Computed values

Li2CaMg4Al2N6 [P-1] was studied in an estimate of Ce³⁺'s light (PBEsol ΔSCF and a learned potential's force constants), where its predicted Stokes shift ΔS of the Ce³⁺ activator equals 0.17 eV and its estimated PL linewidth of each Ce(III) doublet component at room temperature equals 177 meV.